First-principles data

[vdW-DF-cx] NbCu2AgSe4 (#121): atomic volume = 22 Å3/atom
[r2SCAN] Be3FeMo2 (#194): largest local moment = 2.25 Bohr magnetons, saturation magnetization = 0.00 T, unsigned degree of spin polarisation at EF = 0.0 %, energy change from FM to the most stable non-FM ordering = -58 meV per magnetic atom
[diffusion Monte Carlo on cohesion (with LDA's fixed nodes, against r2SCAN)] YBO2Se (#36): DMC correction to the cohesive energy = 0.04 eV atom⁻¹
[constrained RPA (on r2SCAN's bands without spin)] ZnCuO2 (#115), bands: r2scan: cRPA Hubbard U for the frontier d bands = 2.9 eV, U/W (cRPA, frontier d bands) = 1.79, energy cost of moving an electron between two ions divided by the hopping broadening of its orbitals = 1.80
[r2SCAN] UO3 (C2/m): D_calc = 7.17 g/cm3, energy relative to competing phases = 14 meV atom⁻¹, cohesive energy per atom = 6.72 eV atom⁻¹ [measured: UO3 (α): density 8.34 g/cm³ (293 K)]
[r2SCAN] SnPtCs (#216): D_calc = 6.25 g/cm3, energy relative to competing phases = 230 meV atom⁻¹, cohesive energy per atom = 3.46 eV atom⁻¹
[r2SCAN] PtKF6 (#148): D_calc = 5.04 g/cm3, energy relative to competing phases = -54 meV atom⁻¹, cohesive energy per atom = 3.41 eV atom⁻¹, total density of states (TDOS) at EF = 0.76 per eV per atom
[PBE] Sn4La5 (#193): atomic volume = 33 Å3/atom [measured: Sn4La5 (Pnma): volume 32.83 Å³/atom (diffraction)]
[r2SCAN] Lu3O4I (#63): E_form = -3.4 eV atom⁻¹
[r2SCAN] LiGe (P42/mmc): E_form = -0.2 eV atom⁻¹
[PBE] NiZr2 (#70): atomic volume = 18 Å3/atom [measured: NiZr2 (I4/mcm): volume 18.47 Å³/atom (diffraction)]
[r2SCAN+U] AgTaF6 (R-3): computed electronic band gap = 3.9 eV